Computed values

BaAuAs in P63/mmc | PET-OMAD-S (machine-learned potential) | second-order elastic constant C44: 27.04 GPa | Hill-averaged Poisson ratio: 0.268 | longitudinal wave velocity of the polycrystalline aggregate: 3.400 km s⁻¹ | polycrystalline shear wave velocity: 1.913 km s⁻¹ | elastic Debye temperature θD: 212.1 K
ZrTaC₂ in R3̄m, no. 166 | WC+SOC | density of electronic states g(E) within roughly 0.2 eV on either side of the Fermi level: 0.288 states/eV per atom | mean Fermi speed: 7.158 10⁵ m/s
fluorite-type LuH₂ in Fm3̄m, no. 225, biaxial ε∥ = +2.25%, (001) plane | LDA (remark: without LO-TO splitting) | top zone-centre optical mode: 1203 1/cm; vs measured: unstrained LuH2 (Fm-3m): highest zone-centre phonon 1200 cm⁻¹ (powder, Raman spectroscopy)
Na3As-type Li₃P, +1.5% biaxial strain in (112̄0), no Poisson relaxation | PET-OMat-S (machine-learned potential) | strain-induced change in total energy: 2.099 meV per atom | average in-plane normal stress (+ tensile, − compressive): 1.479 GPa
TaMo in Pm-3m, on the lattice of WMo | EAM (force field) | K0: 263 GPa
Cu₂O in Pn3̄m, no. 224, biaxial ε∥ = +1.5%, (001) plane | PBEsol | V/N: 13 Å3/atom; vs measured: unstrained Cu2O (Pn-3m): volume 12.96 Å³/atom (diffraction)
CsCl-type RhAl | PBEsol | V/N: 13 Å3/atom
TaVC₂ in P6̄m2, no. 187 | r2SCAN | V/N: 10 Å3/atom